First-principles data

## CoPd$_5$As (No. 123), neutral $\mathrm{As_{i}}$, 28-atom cell
optPBE-vdW results
DOS near E$_F$ (about ±0.4 eV): 0.740 states/eV per atom
spin polarisation near the Fermi level: -7.80 %
net spin magnetisation per cell: 1.536 Bohr magnetons
maximum spin magnetic moment on a single atom: 2.092 Bohr magnetons

## MoSi2 (Pnma), Al substituting for Si (10-fold site), 1 in 16
optB86b-vdW results
DOS near E$_F$ (about ±0.4 eV): 0.169 states/eV per atom

## La$_2$Ni$_4$InGa$_3$ (No. 115), neutral $\mathrm{Ni_{Ga}}$ (4-fold site), 30-atom cell
HSE06 hybrid DFT results
DOS near E$_F$ (about ±0.4 eV): 0.567 states/eV per atom

## L12 Ag$_3$In
r²SCAN+SOC results
DOS near E$_F$ (about ±0.4 eV): 0.285 states/eV per atom

## TaHfS2Te2 (P3m1, no. 156), neutral vacant Hf site, 24-atom supercell
r²SCAN+D3(BJ)-ATM results
DOS near E$_F$ (about ±0.4 eV): 0.498 states/eV per atom

## MoAl$_5$ (No. 182)
DFT-LDA results
DOS near E$_F$ (about ±0.4 eV): 0.203 states/eV per atom

## La$_8$As$_5$S$_3$ (No. 166)
WC results
DOS near E$_F$ (about ±0.4 eV): 0.340 states/eV per atom

## ScRhIn5 (P4/mmm), neutral In-on-Sc antisite, 28-atom cell
optB88-vdW results
DOS near E$_F$ (about ±0.4 eV): 0.396 states/eV per atom

## TaV3Te8 (P-6m2)
DFT-LDA results
DOS near E$_F$ (about ±0.4 eV): 0.671 states/eV per atom
spin polarisation near the Fermi level: -12.30 %
maximum spin magnetic moment on a single atom: 1.088 Bohr magnetons

## TiNb$_{15}$ (No. 221), neutral $\mathrm{V_{Nb}}$ (site 1 of 4), 32-atom cell
HSE06 hybrid DFT results
DOS near E$_F$ (about ±0.4 eV): 1.067 states/eV per atom

## Mg$_6$In$_2$N (No. 225), neutral $\mathrm{V_{In}}$, 72-atom cell
DFT (PBEsol) results
DOS near E$_F$ (about ±0.4 eV): 0.385 states/eV per atom

## CoPt3 (Pm-3m)
r2SCAN meta-GGA results
DOS near E$_F$ (about ±0.4 eV): 0.800 states/eV per atom
spin polarisation near the Fermi level: -18.90 %
maximum spin magnetic moment on a single atom: 2.236 Bohr magnetons
experimental value: ordered moment = 1.64 μB (for Co, polarized neutron diffraction)